Simulation summary

Task: estimate the r2SCAN result for MgO3Zn2 (P3m1) (under 16 GPa pressure).
Answer: effective mass of electrons 0.26 m₀

Q: What does LDA give for Ca2O6RuTi (P4/mmm)?
A: The elastic stiffness coefficient c33 is 442.6 GPa, the elastic stiffness coefficient c44 is 66.78 GPa, the ν (Hill average) is 0.308, the speed of sound (longitudinal, polycrystalline) is 8.351 km/s, the shear sound speed (polycrystalline) is 4.399 km/s and the Debye temperature from elastic wave velocities is 658.1 K.

Task: estimate the PBE result for Sc2Fe17C3 (R-3m).
Answer: magnetic moment per atom 1.5 μB per atom

When unstrained ZrO2 (monoclinic, P21/c) is measured, the smallest direct gap is 5.3 eV (electron energy loss spectroscopy).
Task: estimate the HSE06@PBE result for ferroelectric orthorhombic zirconia ((001) in-plane biaxial strain of -1%).
Answer: theoretical minimum direct band gap 6.002 eV

Task: estimate the HSE06@PBE result for Na4TeO5 (P-1) (at 16 GPa).
Answer: theoretical minimum direct band gap 4.587 eV

Task: estimate the PBEsol result for C3MoTa2 (P-3m1).
Answer: density of states N(E) averaged over approximately EF ± 0.2 eV 0.412 states/eV per atom

Q: What does SCAN give for a free-standing 2D crystal of tin telluride (remark: doubtful: it includes the strain energy of another functional's geometry)?
A: The formation energy from the elements is -0.1 eV per atom.

Q: What does PET-MAD-S 1.6 (machine-learned potential) give for HfSb6Sr (Cm)?
A: The lowest zone-center optical phonon frequency (negative if imaginary) is 24.05 1/cm.

Task: estimate the PBE+D3(BJ) result for Br2CdI2Mg (Pmm2).
Answer: cell volume per atom 36 Å³/atom

In the lab, ZnSe (F-43m) shows a shear modulus of 29.1 GPa and a Young's modulus of 70.3 GPa (polycrystal, CVD material).
Q: What does LDA give for B1 zinc selenide?
A: The density of states N(E) averaged over approximately EF ± 0.2 eV is 0.353 states/eV per atom, the avg. Fermi velocity vF is 5.264 10⁵ m/s, the VRH shear modulus G is 48.48 GPa, the aggregate Young's modulus Y (VRH) is 123.9 GPa, the elastic stiffness coefficient c11 is 175.2 GPa and the elastic stiffness coefficient c12 is 51.53 GPa.

As measured, NiF2 (P42/mnm) has a volume of 11.11 Å³/atom (diffraction).
Task: estimate the r2SCAN result for rutile nickel fluoride.
Answer: cell volume per atom 11 Å³/atom

Task: estimate the PBE result for Au6Ge2K4Ni (R-3m).
Answer: cell volume per atom 26 Å³/atom

Q: What does PET-MAD-S 1.6 (machine-learned potential) give for PtPdNi2Si4 (Pm) (+2.4% biaxial strain in the (001) plane)?
A: The cell volume per atom is 14 Å³/atom.

Q: What does MACE-MPA-0 (machine-learned potential) give for L10 AgAu (P4/mmm) (+3% strain applied along the [100] axis)?
A: The strain energy per atom is 2.973 meV/atom and the σ (uniaxial, tension positive) is 1.579 GPa.

Experimentally, CsGeI3 (R3m) has a volume of 42.79 Å³/atom (293 K, diffraction).
Q: What does PET-OMat-S (machine-learned potential) give for cesium germanium iodide (P21/m)?
A: The cell volume per atom is 49 Å³/atom.

Q: What does PBEsol give for ordered In0.75Ga0.25N (Pm) (remark: without LO-TO splitting)?
A: The highest-frequency Γ mode without LO–TO splitting is 610 1/cm.